How well do first-principles methods describe Tm15S22 (C2/m)?

Volume: calculated: r2SCAN 22.19 Å³/atom | measured: 22.04 Å³/atom (diffraction)